DFT results

When a neutral Ti antisite on the Zr site (Ti<sub>Zr</sub>) in ZrTi<sub>2</sub>GeO<sub>8</sub> in C222 (72-atom cell, from the pure elements) is calculated with DFT (PBEsol) (remark: doubtful: two programs disagree under PBEsol), the E<sub>form</sub> is 0.75 eV. When neutral interstitial B (B<sub>i</sub>) in Fe<sub>3</sub>C in P6<sub>3</sub>22 (24-atom cell) is calculated with r2SCAN meta-GGA, the DOS within ~0.4 eV of E<sub>F</sub> is 0.559 states/eV per atom, the near-E<sub>F</sub> spin polarization is -49.33 %, the net spin magnetic moment per cell is 40.34 μ_B and the largest on-site spin moment is 2.501 μ_B. When Au substituting for Sn in 4H-SnS2 in P63mc (1 in 18) is calculated with rVV10, the calculated width of the largest electronic gap close to E<sub>F</sub> is 0.236 eV and the calculated ε(lowest unoccupied) − ε(highest occupied) is 0.175 eV. Experimentally, undoped SnS2 (4-layer polytype, P63mc) has a band gap of 2.22 eV (optical absorption). When a neutral W vacancy in NbVW in Imma (36-atom cell) is calculated with DFT (PBEsol), the DOS within ~0.4 eV of E<sub>F</sub> is 0.782 states/eV per atom. We ran r2SCAN meta-GGA on LaInO3 in Imma and found that its cell volume per atom is 14.2 Å3/atom. In the lab, LaInO3 (Pnma) shows a volume of 13.97 Å³/atom (295 K, diffraction). When a neutral S self-interstitial (S<sub>i</sub>) in Sn<sub>4</sub>S<sub>5</sub>Te<sub>3</sub> in P3m1 (36-atom cell) is calculated with r2SCAN+D3(BJ)+SOC, the DOS within ~0.4 eV of E<sub>F</sub> is 0.213 states/eV per atom. We ran DFT (PBEsol) on Ba<sub>3</sub>GeO in Pm-3m and found that its bulk elastic modulus is 42 GPa. We ran PET-OMAD-S+D3(BJ) (machine-learned potential) on a Pb-for-Bi substitution (Pb<sub>Bi</sub>) (site 3 of 3) in ScBi<sub>3</sub>Sb<sub>2</sub>Te<sub>9</sub> in P3m1 (1 in 9) and found that its substitutional energy is -0.30 eV. We ran AM05 on a Cs<sub>2</sub>VOF<sub>5</sub>(100) slab in I4mm (12.4 Å film) and found that its electron affinity χ is 4.53 eV. When a Mg-for-Ti substitution (Mg<sub>Ti</sub>) in Ti<sub>2</sub>Mo<sub>2</sub>Ru in I4/mmm (1 in 10) is calculated with HSE06 hybrid DFT, the substitutional energy is 2.13 eV. We ran HSE06+D3(BJ) on a Pb-for-Bi substitution (Pb<sub>Bi</sub>) in GeBiTe<sub>3</sub> in P-31m (1 in 6) and found that its calculated width of the largest electronic gap close to E<sub>F</sub> is 0.729 eV and its calculated ε(lowest unoccupied) − ε(highest occupied) is 0.000 eV. We ran r2SCAN meta-GGA on Ta<sub>2</sub>B in I4/mcm and found that its calculated band-gap energy is 0.00 eV. Experiment gives it a band gap of 0 eV (C16 (Al2Cu type), a metal, no gap). When Al3PAsSb in C222 is calculated with PBEsol0, the calculated width of the largest electronic gap close to E<sub>F</sub> is 2.134 eV and the calculated ε(lowest unoccupied) − ε(highest occupied) is 2.134 eV. We ran DFT-LDA on a 2D form of GeRhTe<sub>3</sub> in R-3 (1 layer) and found that its calculated minimum vertical band gap is 0.912 eV. When a Ge-for-Si substitution (Ge<sub>Si</sub>) in Li<sub>2</sub>SiO<sub>3</sub> in Cmc2<sub>1</sub> (1 in 6) is calculated with LAK (remark: doubtful: it includes the strain energy of another functional's geometry), the substitutional energy is 3.52 eV. When Cu<sub>2</sub>SnP<sub>2</sub> in P-3m1 is calculated with SevenNet-0 (machine-learned potential), the min. optical phonon freq. at Γ (imag. as negative) is 91.49 1/cm. When MgTiPdIn in P4mm is calculated with r2SCAN+SOC, the DOS within ~0.4 eV of E<sub>F</sub> is 0.728 states/eV per atom. When Al<sub>4</sub>Co<sub>4</sub>Ni<sub>4</sub>CuAg<sub>3</sub> in Immm is calculated with DFT (PBEsol), the average distance from Ag to its 12 nearest neighbors is 2.612 angstrom. When a neutral In vacancy defect (Vac<sub>In</sub>) (site 3 of 5) in In<sub>5</sub>Al<sub>3</sub>Sb<sub>8</sub> in Pm (32-atom cell, from the pure elements) is calculated with PET-OMAD-S (machine-learned potential), the E<sub>form</sub> is 2.18 eV. When ZrAgZn<sub>2</sub> in Cmcm is calculated with DFT (PBEsol), the cell volume per atom is 16.6 Å3/atom. We ran DFT-LDA on Cr<sub>2</sub>Pd<sub>5</sub>Pt in I4/mmm (remark: not the ground state) and found that its cell volume per atom is 13.7 Å3/atom. We ran MACE-MPA-0 (machine-learned potential) on Fe<sub>3</sub>Co<sub>3</sub>NiPt in C2/m and found that its cell volume per atom is 12.1 Å3/atom. When Ge substituting for Sb in Cu4InSb in F-43m (1 in 4) is calculated with DFT (PBEsol) (remark: doubtful), the substitutional energy is -0.08 eV. We ran HSE06 hybrid DFT on ZrCoHg in P-62m (remark: doubtful) and found that its formation energy per atom is -0.13 eV atom⁻¹. When a Cd-for-Li substitution (Cd<sub>Li</sub>) in KLiSO<sub>4</sub> in P31c (1 in 6) is calculated with OFR2, the net spin magnetic moment per cell is 1 μ_B and the largest on-site spin moment is 0.281 μ_B. When HfTiSi<sub>2</sub>O<sub>8</sub> in Immm is calculated with DFT-LDA, the calculated band-gap energy is 1.34 eV. When the (110) surface of CV2 in Pbcn (3.5 Å film) is calculated with DFT-LDA, the DOS within ~0.2 eV of E<sub>F</sub> is 0.915 states/eV per atom. We ran N12-SX on a Cs<sub>2</sub>PbF<sub>2</sub>Cl<sub>2</sub>(100) slab in I4/mmm (12.2 Å film) and found that its calculated minimum vertical band gap is 4.759 eV. We ran PBE0 on Be<sub>2</sub>Ge<sub>2</sub>PSbAs<sub>2</sub> in C2 and found that its calculated band-gap energy is 1.59 eV. When a CdSbP(100) slab in C2 (4.4 Å film) is calculated with HSE06 hybrid DFT, the ionization energy is 4.85 eV. When a FePt<sub>4</sub>Ni<sub>4</sub>(110) slab in I4/mmm (11.1 Å film) is calculated with r2SCAN meta-GGA, the DOS within ~0.2 eV of E<sub>F</sub> is 0.794 states/eV per atom, the near-E<sub>F</sub> spin polarization is -59.95 % and the largest on-site spin moment is 3.351 μ_B. When Rh<sub>3</sub>Pt<sub>4</sub> in Fmmm is calculated with r2SCAN meta-GGA, the DOS within ~0.4 eV of E<sub>F</sub> is 1.500 states/eV per atom.